Ca2Cu3O6Sr (Cmmm) was studied in MACE-MPA-0 (machine-learned potential), where its Hill-averaged shear modulus G_H equals 66.18 GPa and its E_VRH equals 168.2 GPa. CoNi2O6W (R3) was studied in SevenNet-l3i5 (machine-learned potential), where its Hill-averaged shear modulus G_H equals 59.94 GPa, its E_VRH equals 157.0 GPa, its elastic stiffness coefficient c11 equals 240.9 GPa, its elastic stiffness coefficient c12 equals 105.1 GPa, its elastic stiffness coefficient c13 equals 89.80 GPa and its elastic stiffness coefficient c33 equals 195.7 GPa. Within PET-MAD-S 1.6 (machine-learned potential), Al3InSb4 (P-4m2) (constrained to the GaAl3Sb4 lattice) is found to have a Hill-averaged shear modulus G_H of 23.81 GPa, an E_VRH of 62.90 GPa, an elastic stiffness coefficient c11 of 96.88 GPa, an elastic stiffness coefficient c12 of 31.09 GPa, an elastic stiffness coefficient c13 of 48.12 GPa and an elastic stiffness coefficient c33 of 77.49 GPa. Within PET-OMat-S (machine-learned potential), NiAs-type CuSn (P63/mmc) is found to have a Hill-averaged shear modulus G_H of 27.68 GPa, an E_VRH of 72.87 GPa, an elastic stiffness coefficient c11 of 100.1 GPa, an elastic stiffness coefficient c12 of 56.04 GPa, an elastic stiffness coefficient c13 of 48.54 GPa and an elastic stiffness coefficient c33 of 90.30 GPa. SbTaO4 (Cmmm) was studied in CHGNet 0.3.0 (machine-learned potential), where its Hill-averaged shear modulus G_H equals 43.75 GPa, its E_VRH equals 120.3 GPa, its VRH Poisson's ratio equals 0.375, its aggregate compressional wave velocity V_P equals 5.467 km/s, its transverse wave speed c_T in a polycrystalline solid equals 2.447 km/s and its Debye temperature (elastic) equals 341.9 K. wurtzite InN (P63mc) was studied in PBE, where its Hill-averaged shear modulus G_H equals 53.27 GPa, its E_VRH equals 139.5 GPa, its elastic stiffness coefficient c11 equals 199.6 GPa, its elastic stiffness coefficient c12 equals 92.90 GPa, its elastic stiffness coefficient c13 equals 75.48 GPa and its elastic stiffness coefficient c33 equals 207.9 GPa. In experiments on it, the C12 is 104 GPa (298 K). In experiments on InN (P63mc), the C11 is 225 GPa (film, grazing-incidence inelastic x-ray scattering), the C13 is 108 GPa (film, grazing-incidence inelastic x-ray scattering) and the C33 is 265 GPa (film, grazing-incidence inelastic x-ray scattering). PbSnHf2O6 (P4/mmm) was studied in PBEsol, where its Hill-averaged shear modulus G_H equals 86.11 GPa, its E_VRH equals 222.2 GPa, its elastic stiffness coefficient c11 equals 347.6 GPa, its elastic stiffness coefficient c12 equals 91.26 GPa and its elastic stiffness coefficient c13 equals 90.81 GPa. HfSnSi2O8 (I-4m2) was studied in MACE-MPA-0 (machine-learned potential), where its Hill-averaged shear modulus G_H equals 90.91 GPa, its E_VRH equals 237.6 GPa, its elastic stiffness coefficient c11 equals 361.4 GPa, its elastic stiffness coefficient c12 equals 69.30 GPa, its elastic stiffness coefficient c13 equals 143.4 GPa and its elastic stiffness coefficient c33 equals 444.6 GPa. GaN2Y (R-3m) was studied in AM05 (remark: doubtful: the cell is unstable against strain in DFT), where its Hill-averaged shear modulus G_H equals 58.95 GPa, its E_VRH equals 159.5 GPa, its elastic stiffness coefficient c11 equals 323.9 GPa, its elastic stiffness coefficient c12 equals 137.5 GPa, its elastic stiffness coefficient c13 equals 94.97 GPa and its elastic stiffness coefficient c33 equals 327.8 GPa. Re3S3Sb2 (P-62m) was studied in PET-OMAD-S (machine-learned potential), where its Hill-averaged shear modulus G_H equals 66.36 GPa, its E_VRH equals 174.2 GPa, its elastic stiffness coefficient c11 equals 315.6 GPa, its elastic stiffness coefficient c12 equals 180.0 GPa, its elastic stiffness coefficient c13 equals 105.5 GPa and its elastic stiffness coefficient c33 equals 145.7 GPa. Hf2CrCN2 (I4/mmm) was studied in MACE-MPA-0 (machine-learned potential) (remark: not the ground state), where its Hill-averaged shear modulus G_H equals 126.4 GPa, its E_VRH equals 324.4 GPa, its elastic stiffness coefficient c11 equals 438.4 GPa, its elastic stiffness coefficient c12 equals 164.7 GPa, its elastic stiffness coefficient c13 equals 146.4 GPa and its elastic stiffness coefficient c33 equals 457.5 GPa. Within SevenNet-0 (machine-learned potential), Ge5Si4Sn (Imm2) is found to have a Hill-averaged shear modulus G_H of 25.28 GPa and an E_VRH of 66.86 GPa.